{"compound": "AlTaO4", "space_group": "P-4m2", "method": "GW (G₀W₀@PBE)", "calculated band gap [eV]": 4.6}
{"compound": "orthorhombic TiGeO4", "space_group": "Cmmm", "system": "lattice parameters set to ZrGeO4 values", "method": "GGA-PBEsol", "calculated band gap [eV]": 0.8}
{"compound": "orthorhombic GeO2 (germanium dioxide)", "space_group": "Pccn", "method": "HSE06@PBE", "calculated band gap [eV]": 5.2, "expt.": "GeO2 (rutile, P42/mnm): band gap 4.68 eV"}
{"compound": "orthorhombic CoNbO4", "space_group": "Cmmm", "system": "at a pressure of 10 GPa", "method": "WC", "calculated band gap [eV]": 0.0}
{"compound": "rhombohedral Nb4Te3", "space_group": "R-3m", "method": "HSEsol", "calculated band gap [eV]": 0.0}
{"compound": "monoclinic SnSi5", "space_group": "C2/m", "system": "+3% isotropic strain within the (100) plane", "method": "HSE06@PBE", "calculated band gap [eV]": 0.8}
{"compound": "tetragonal BaCdMoWO8", "space_group": "I-4", "method": "HSE", "calculated band gap [eV]": 4.2}
{"compound": "ZrWTe8", "space_group": "P422", "method": "GGA-PBEsol", "calculated band gap [eV]": 0.0}
{"compound": "trigonal NbSnSSe3", "space_group": "P3m1", "method": "rev-vdW-DF2", "calculated band gap [eV]": 0.0}
{"compound": "Mg2GeSiO6", "space_group": "R3", "system": "-2.4% biaxial strain in the (0001) plane", "method": "PBE+D3(BJ)", "calculated band gap [eV]": 5.1}
{"compound": "Hf2TiS6", "system": "two-dimensional (2D) nanosheet", "method": "DFT-LDA", "calculated band gap [eV]": 0.4}
{"compound": "monoclinic AlBP2", "space_group": "Pm", "system": "+1% axial strain along [001] at fixed cross-section", "method": "mBJ", "calculated band gap [eV]": 1.4}
{"compound": "orthorhombic Ge5Si9", "space_group": "Imm2", "method": "GGA-PBEsol", "calculated band gap [eV]": 0.2}
{"compound": "hcp osmium", "system": "+1% uniaxial deformation along [11-20]", "method": "GGA-PBE", "calculated band gap [eV]": 0.0, "expt.": "unstrained Os (P63/mmc): band gap 0 eV (a metal, no gap)"}
{"compound": "rhombohedral TiRuO3", "space_group": "R3c", "method": "r²SCAN", "calculated band gap [eV]": 0.6}
{"compound": "purple plague (AuAl2)", "method": "PBEsol+SOC", "calculated band gap [eV]": 0.0, "expt.": "band gap 0 eV (a metal, no gap)"}
{"compound": "monoclinic Cs3BrI2", "space_group": "C2/m", "method": "PBE0@PBE", "calculated band gap [eV]": 5.7}
{"compound": "trigonal Sr2GeMnO6", "space_group": "P-3m1", "method": "HSE03", "remark": "not the ground state", "calculated band gap [eV]": 3.7}
{"compound": "tetragonal PbZrO3 (lead zirconate)", "space_group": "P4mm", "method": "GGA-PBEsol", "calculated band gap [eV]": 2.1}
{"compound": "NaCl-type strontium oxide", "system": "at a pressure of 8 GPa", "method": "GW (G₀W₀@PBE)", "calculated band gap [eV]": 4.9, "expt.": "SrO (Fm-3m) at ambient pressure: band gap 5.8 eV"}
{"compound": "ScTaPb2", "space_group": "Amm2", "method": "GGA-PBE", "calculated band gap [eV]": 0.0}
{"compound": "MoReS2Se2", "space_group": "Cm", "system": "-2.4% uniaxial strain along [010]", "method": "PBE+D3(BJ)", "calculated band gap [eV]": 0.0}
{"compound": "hexagonal ScIn2GaO6", "space_group": "P-6m2", "system": "at a pressure of 2 GPa", "method": "GGA-PBEsol", "calculated band gap [eV]": 1.7}
{"compound": "BiInSeTe2", "system": "sheet", "method": "PBE0@PBE", "calculated band gap [eV]": 1.4}